Calculated properties

crystal; symmetry; system; method; remark; result; experimental value
NbP; I41md; -2% biaxial strain in the (001) plane; MACE-MPA-0 (machine-learned potential); -; "E(ε) − E(0) 16.59 meV atom⁻¹; ⟨σ_∥⟩ (tension positive) -8.832 GPa"; -
Fe2BiTiO6; #146; ε_[0001] = -1.6%, uniaxial; PBEsol; -; atomic volume 11.2 A^3/atom; -
SiO2; Ima2; +0.5% biaxial strain in the (001) plane; PBE+D3; -; "E(ε) − E(0) 0.150 meV atom⁻¹; ⟨σ_∥⟩ (tension positive) 0.619 GPa"; -
HAlO2; #205; relaxed from Pa-3; PBEsol; without LO-TO splitting; highest optical phonon frequency at Γ 1605 cm^-1; HAlO2 (boehmite, orthorhombic, Cmc21): highest zone-centre phonon 3290 cm⁻¹ (powder, 300 K, FTIR)